DFT results

KLi2AcBi2 in #164
functional: PBEsol
mean atomic volume: 31 Å3/atom

SrCaNI in #164
functional: PET-OMat-S (machine-learned potential)
formation enthalpy: -1.2 eV/atom

Al in P6/mmm
functional: SOGGA
mean atomic volume: 18 Å3/atom
measured: Al (Fm-3m): volume = 16.41 Å³/atom (diffraction)

C6H6S6 in P21/c
functional: PBEsol+D3
computed band-gap energy: 2.3 eV